DFT results

magnesium fluoride in Imma, initially C2/m by DFT (PBE) (remark: without LO-TO splitting) => maximum zone-center phonon frequency (no LO-TO splitting) 625 cm-1 [measured: MgF2 (rutile, P42/mnm): highest zone-centre phonon = 511.2 cm⁻¹ (single crystal, 300 K, Raman spectroscopy)]
1T-HfSe2 in P-3m1 by DFT-LDA (remark: without LO-TO splitting) => maximum zone-center phonon frequency (no LO-TO splitting) 220 cm-1
cubic perovskite cesium lead fluoride by PBE+D3 (remark: doubtful; without LO-TO splitting) => maximum zone-center phonon frequency (no LO-TO splitting) 182 cm-1
TiMo in Cmmm, +1.2% [100]/[010] shear strain by PET-MAD-S 1.6 (machine-learned potential) (remark: without LO-TO splitting) => maximum zone-center phonon frequency (no LO-TO splitting) 235 cm-1
hexagonal close-packed yttrium by DFT-LDA (remark: without LO-TO splitting) => maximum zone-center phonon frequency (no LO-TO splitting) 152 cm-1
rocksalt scandium phosphide by PET-OMat-S (machine-learned potential) (remark: without LO-TO splitting) => maximum zone-center phonon frequency (no LO-TO splitting) 272 cm-1
2H-CuAlO2 in P63/mmc by DFT (PBEsol) (remark: without LO-TO splitting) => maximum zone-center phonon frequency (no LO-TO splitting) 835 cm-1 [measured: CuAlO2 (delafossite, R-3m): highest zone-centre phonon = 767 cm⁻¹ (powder, Raman spectroscopy)]
thortveitite-type Mg2As2O7 in C2/m, -3% biaxial strain in the (010) plane by PET-OMat-S (machine-learned potential) (remark: without LO-TO splitting) => maximum zone-center phonon frequency (no LO-TO splitting) 976 cm-1 [measured: unstrained Mg2As2O7 (C2/m): highest zone-centre phonon = 1006 cm⁻¹ (powder, highest infrared absorption maximum)]
orthorhombic lanthanum scandate in Pnma, +4.5% uniaxial deformation along [100], cell otherwise fixed by DFT (PBEsol) (remark: without LO-TO splitting) => maximum zone-center phonon frequency (no LO-TO splitting) 614 cm-1
BaPd2As2 in P4/mmm by r2SCAN meta-GGA (remark: without LO-TO splitting) => maximum zone-center phonon frequency (no LO-TO splitting) 217 cm-1
CoNiCuGa in F4̄3m by MACE-MPA-0 (machine-learned potential) (remark: without LO-TO splitting) => maximum zone-center phonon frequency (no LO-TO splitting) 215 cm-1
TiTaNi₄ in F4̄3m by MACE-MPA-0 (machine-learned potential) (remark: without LO-TO splitting) => maximum zone-center phonon frequency (no LO-TO splitting) 392 cm-1
TlInPAs in Pmm2 by DFT (PBE) (remark: without LO-TO splitting) => maximum zone-center phonon frequency (no LO-TO splitting) 275 cm-1
In3BN4 in P3m1 by PET-OMat-S (machine-learned potential) (remark: without LO-TO splitting) => maximum zone-center phonon frequency (no LO-TO splitting) 1143 cm-1
titanium dioxide(B) in C2/m, at 6 GPa by PET-OMat-S (machine-learned potential) (remark: without LO-TO splitting) => maximum zone-center phonon frequency (no LO-TO splitting) 857 cm-1 [measured: TiO2 (C2/m): highest zone-centre phonon = 857 cm⁻¹ (nanostructure, Raman spectroscopy)]
HfZrSe4 in P-3m1 by DFT-LDA (remark: without LO-TO splitting) => maximum zone-center phonon frequency (no LO-TO splitting) 261 cm-1
ε-indium monoselenide by PET-OMat-S+D3(BJ) (machine-learned potential) (remark: without LO-TO splitting) => maximum zone-center phonon frequency (no LO-TO splitting) 221 cm-1 [measured: highest zone-centre phonon = 226 cm⁻¹ (Raman scattering)]
GaBP₂ in R3m, under biaxial strain of -1.5% in the (0001) plane by PET-OMat-S+D3(BJ) (machine-learned potential) (remark: without LO-TO splitting) => maximum zone-center phonon frequency (no LO-TO splitting) 725 cm-1
PtCo₇Si₄ in Pmm2 by SevenNet-0 (machine-learned potential) (remark: without LO-TO splitting) => maximum zone-center phonon frequency (no LO-TO splitting) 458 cm-1
anatase-type zirconia by r2SCAN meta-GGA (remark: without LO-TO splitting) => maximum zone-center phonon frequency (no LO-TO splitting) 619 cm-1 [measured: ZrO2 (monoclinic, P21/c): highest zone-centre phonon = 753 cm⁻¹ (powder, Raman spectroscopy)]
TaNbO₅ in Pm by DFT (PBEsol) (remark: without LO-TO splitting) => maximum zone-center phonon frequency (no LO-TO splitting) 829 cm-1
AgBiPCl, two-dimensional structure by DFT (PBEsol) (remark: without LO-TO splitting) => maximum zone-center phonon frequency (no LO-TO splitting) 305 cm-1
Al3P2As in P3m1, +2.25% biaxial strain in the (10-10) plane, other dimensions held by DFT (PBEsol) (remark: without LO-TO splitting) => maximum zone-center phonon frequency (no LO-TO splitting) 409 cm-1
Hf2Li in I4/mmm by MACE-MPA-0 (machine-learned potential) (remark: doubtful: it relaxed to a cell whose proportions differ from the given one's by over 8%; without LO-TO splitting) => maximum zone-center phonon frequency (no LO-TO splitting) 274 cm-1